| formula | symmetry | system | theory | remark | result | experimental value |
|---|---|---|---|---|---|---|
| hafnon (hafnium orthosilicate) | - | -0.5% uniaxial strain along [001] | hybrid DFT (HSE06) | doubtful: two programs disagree under PBEsol | directional harmonic mean hole mass ⟨1/mh*⟩⁻¹ 2.157 m₀ | - |
| MgCdCoAs₂O₈ | P1 | +1.6% biaxial strain in the (001) plane, other dimensions held | DFT (r2SCAN) | doubtful | directional harmonic mean hole mass ⟨1/mh*⟩⁻¹ 5.560 m₀ | - |
| C₅RuSe₅ | C2/c | at 8 GPa | BEEF-vdW | doubtful | directional harmonic mean hole mass ⟨1/mh*⟩⁻¹ 0.893 m₀ | - |
| Ga₃Al₂P₄As | R3m | +1% biaxial strain in the (0001) plane | TPSS | - | directional harmonic mean hole mass ⟨1/mh*⟩⁻¹ 0.239 m₀; elastic strain energy 2.178 meV/atom; mean in-plane stress (negative in compression) 1.755 GPa | - |
| C₂ZnN₂ | I4̄2d | on the lattice of C2HgN2 | HSE06+D3 | doubtful | directional harmonic mean hole mass ⟨1/mh*⟩⁻¹ 4.489 m₀ | - |
| PbCO3 | Pmmn | - | r2SCAN+rVV10 | doubtful | directional harmonic mean hole mass ⟨1/mh*⟩⁻¹ 2.679 m₀ | - |
| CsGaSe₂ | C2/c | - | rSCAN | - | directional harmonic mean hole mass ⟨1/mh*⟩⁻¹ 1.530 m₀ | - |
| InAl₂As₃ | Cm | Cm order | DFT (r2SCAN) | - | directional harmonic mean hole mass ⟨1/mh*⟩⁻¹ 0.213 m₀; optical transition energy (median) 4.515 eV; energy relative to the ordered Cc structure 10.35 meV/atom | - |
| Ba3As2S8 | P-3m1 | +1.5% biaxial strain in the (0001) plane | mBJ | - | directional harmonic mean hole mass ⟨1/mh*⟩⁻¹ 1.088 m₀; optical transition energy (median) 6.933 eV | - |
| AsNO | Cc | - | WC | doubtful | directional harmonic mean hole mass ⟨1/mh*⟩⁻¹ 1.907 m₀ | - |
| CdInBr₃ | Pnma | on the lattice of MgInBr3 | DFT-LDA | - | directional harmonic mean hole mass ⟨1/mh*⟩⁻¹ 0.932 m₀ | - |
| magnesium scandium sulfide | R3̄m | - | r2SCAN+D3(BJ) | - | directional harmonic mean hole mass ⟨1/mh*⟩⁻¹ 1.751 m₀ | - |
| C3H5P3O8 | Cmc21 | - | r2SCAN+D3(BJ) | - | directional harmonic mean hole mass ⟨1/mh*⟩⁻¹ 2.625 m₀ | - |
| YSc₂AlN₄ | C2/m | - | DFT (r2SCAN) | - | directional harmonic mean hole mass ⟨1/mh*⟩⁻¹ 0.420 m₀ | - |
| BaCaHf₂O₆ | Fm3̄m | - | DFT-LDA | doubtful | directional harmonic mean hole mass ⟨1/mh*⟩⁻¹ 1.199 m₀ | - |
| PbCd₃S₄ | Cm | - | PBEsol+D3(BJ) | - | directional harmonic mean hole mass ⟨1/mh*⟩⁻¹ 1.017 m₀ | - |
| KBe₄As₂P | C2/m | - | DFT (r2SCAN) | - | directional harmonic mean hole mass ⟨1/mh*⟩⁻¹ 0.343 m₀ | - |
| 1:2 ordered perovskite barium magnesium tantalum oxide | - | at 9 GPa | HLE17 | doubtful | directional harmonic mean hole mass ⟨1/mh*⟩⁻¹ 1.473 m₀ | - |
| ZrS3 | P21/m | - | r2SCAN+D3(BJ) | - | directional harmonic mean hole mass ⟨1/mh*⟩⁻¹ 0.708 m₀ | hole mass = 0.49 m_e (along a, nano-ARPES) |
| LiCdCl₃ | Cmc2₁ | - | r2SCAN+D3(BJ) | - | directional harmonic mean hole mass ⟨1/mh*⟩⁻¹ 1.261 m₀ | - |
| C7H5NS5 | P-1 | -1.5% uniaxial strain along [100], other dimensions held | r2SCAN+D3(BJ) | - | directional harmonic mean hole mass ⟨1/mh*⟩⁻¹ 1.659 m₀; elastic strain energy 0.603 meV/atom; stress along the uniaxial loading direction (positive for tension) -0.902 GPa | - |
| Na₂ThSb₂ | P3̄m1 | +2.25% shear strain between [1-100] and [11-20] | r2SCAN+SOC | doubtful | directional harmonic mean hole mass ⟨1/mh*⟩⁻¹ 0.392 m₀ | - |
| higher manganese silicide Mn₄Si₇ | - | +1.6% uniaxial strain along [001], other dimensions held | AM05 | - | directional harmonic mean hole mass ⟨1/mh*⟩⁻¹ 1.953 m₀ | - |
| PbH3Br | Cmc21 | - | rVV10 | doubtful | directional harmonic mean hole mass ⟨1/mh*⟩⁻¹ 1.004 m₀ | - |